Compound & Space group & System & Method & Remark & Result & experiment \\
\hline
BaAgSnSb & Cmcm & - & HSE & - & formation energy per atom -0.59 eV per atom & - \\
NNb$_{3}$ & P-6m2 & - & r²SCAN & - & softest optical mode frequency at q = 0 (negative if unstable) -62.18 1/cm & - \\
Ge$_{2}$S$_{2}$Se$_{4}$Te & C2 & -3% [010] uniaxial strain, lateral dimensions fixed & rVV10 & without LO-TO splitting & ω$_{max}$(Γ) 296 1/cm & - \\
BSeCl & Amm2 & - & HSE06+D3 & - & softest optical mode frequency at q = 0 (negative if unstable) 57.60 1/cm & - \\
Cd$_{2}$SeTe$_{2}$Zn & I-4m2 & +2.4% shear, axes [001] and [100] & PET-OMat-S+D3(BJ) (machine-learned potential) & without LO-TO splitting & ω$_{max}$(Γ) 188 1/cm & - \\
MgPt$_{2}$ScSr & I-4m2 & in the SrMgTiPt$_{2}$ lattice & r2SCAN+rVV10 & - & theoretical band gap 0.00 eV & - \\
CdSnTe$_{4}$Zn$_{2}$ & I-4 & uniaxial strain ε = +0.75% along [001] & GGA-PBEsol & - & softest optical mode frequency at q = 0 (negative if unstable) 24.73 1/cm & - \\
AlSnY$_{6}$ & P4/mmm & - & r²SCAN & - & e-ph resistivity at 300 K (I ∥ ab) 109.0 micro-ohm cm; phonon resistivity ρ$_{ph}$ parallel to c at T = 300 K 103.5 micro-ohm cm; λ$_{ep}$ 1.293; electronic mean free path ℓ at 300 K 1.569 nm & - \\
Ta$_{4}$C$_{2}$PS & P-6m2, hexagonal & - & SevenNet-l3i5 (machine-learned potential) & - & Hill-averaged shear modulus G$_{H}$ 51.97 GPa; aggregate Young's modulus Y (VRH) 143.4 GPa; second-order elastic constant C$_{11}$ 281.1 GPa; second-order elastic constant C$_{12}$ 141.7 GPa; second-order elastic constant C$_{13}$ 167.8 GPa; second-order elastic constant C$_{33}$ 267.6 GPa & - \\
Cd2HgAsI3 & Pm & - & LDA & - & theoretical band gap 0.73 eV & - \\
InGaSe2 & P3m1 & - & BEEF-vdW & - & average volume per atom 30.2 A^3/atom & - \\
As$_{7}$Ga$_{5}$In$_{2}$ & R3m & - & GGA-PBEsol & without LO-TO splitting & ω$_{max}$(Γ) 267 1/cm & - \\
ZrTiPt2Si2 & P-4m2 & - & GGA-PBEsol & - & second-order elastic constant C$_{13}$ 138.0 GPa; second-order elastic constant C$_{33}$ 243.3 GPa; second-order elastic constant C$_{44}$ 84.11 GPa; Poisson's ratio (Voigt–Reuss–Hill average) 0.321; polycrystalline longitudinal sound velocity 5.389 km s⁻¹; isotropic aggregate V$_{S}$ 2.769 km s⁻¹ & - \\
inverse Heusler CoFe$_{2}$Si & F-43m & - & r²SCAN & - & lattice parameter a 5.566 Å; density ρ 7.655 g/cm³; mean nearest-neighbour distance 2.410 Å; shortest bond length from Fe to its first coordination sphere 2.410 Å; distance from iron to the furthest atom in its first coordination sphere 2.410 Å & a = 5.64 Å (polycrystal, 295 K, powder X-ray diffraction) \\
Ba$_{3}$Mg$_{2}$P$_{4}$Sr & Cm & - & GGA-PBEsol & - & theoretical band gap 0.90 eV & - \\
HfIrRuTl & F-43m & - & mBEEF & - & average volume per atom 16.6 A^3/atom & - \\
Mg$_{2}$N$_{2}$Zn & I4/mmm & uniaxial strain ε = +2% along [100] & HSE & - & theoretical band gap 1.25 eV & - \\
Mg4Pd6SbAs & C2/m & - & r²SCAN & - & average volume per atom 16.1 A^3/atom & - \\
Y2Se3 & P21/m & on the lattice of Bi2Se3 & HISS & - & theoretical E$_{g}$^dir 2.615 eV & - \\
HgS$_{3}$Se$_{3}$Zn$_{5}$ & P3m1 & - & r²SCAN & - & formation energy per atom -0.77 eV per atom & - \\
OSiSr$_{3}$ & Imma & - & r²SCAN & - & average volume per atom 25.7 A^3/atom & OSiSr3 (Pnma): volume 25.54 Å³/atom (diffraction) \\
ilmenite CdO$_{3}$Sn & R-3 & biaxial ε$_{∥}$ = -1.2%, (10-10) plane & GGA-PBEsol & doubtful & low-frequency dielectric constant 12.5 & - \\
BaMgSe$_{3}$Zn & Cmcm & - & MVS & - & hole conductivity effective mass (directional harmonic mean) 0.576 m0 & - \\
IrNi & P4/mmm & in the IrRh lattice & r2SCAN+SOC & - & magnetization M 0.80 μB per atom & - \\
La$_{2}$Zn & C2/c & - & HSE & - & density of states N(E) averaged over approximately E$_{F}$ ± 0.2 eV 0.944 states/eV per atom & - \\
PbMgSnSe3 & Imm2 & - & HSE & - & m$_{e}$* 0.20 m0 & - \\
ZrNi2P2 & I4/mmm & +1% biaxial strain in the (100) plane & r2SCAN+rVV10 & - & density of states N(E) averaged over approximately E$_{F}$ ± 0.2 eV 0.361 states/eV per atom; E$_{strain}$ 2.881 meV/atom; mean in-plane stress (negative in compression) 3.369 GPa & - \\
BHg$_{2}$KS$_{2}$Se$_{2}$ & Pmn2$_{1}$ & - & GGA-PBEsol & - & softest optical mode frequency at q = 0 (negative if unstable) 19.05 1/cm & - \\
BeHgS$_{2}$ & Cm & biaxial ε$_{∥}$ = +0.75%, (001) plane & GGA-PBEsol & - & theoretical E$_{g}$^dir 1.119 eV & - \\
tetragonal BaO$_{2}$ & I4/mmm & uniaxial strain ε = -1% along [100] & GAM & - & theoretical E$_{g}$^dir 2.363 eV & - \\
ZrPdAuZn & F-43m & - & GGA-PBEsol & - & formation energy per atom -0.56 eV per atom & - \\
LaIr2 & Fd-3m & on the lattice of NdIr2 & r²SCAN & - & density of states N(E) averaged over approximately E$_{F}$ ± 0.2 eV 0.474 states/eV per atom & - \\